First-principles data

compound & space group & method & average volume per atom [Å³/atom] & lab value \\
\hline
trigonal SrZnBiH & P3m1 & r2SCAN+SOC & 23 & - \\
hcp scandium & - & BLYP & 25 & volume = 24.97 Å³/atom (diffraction) \\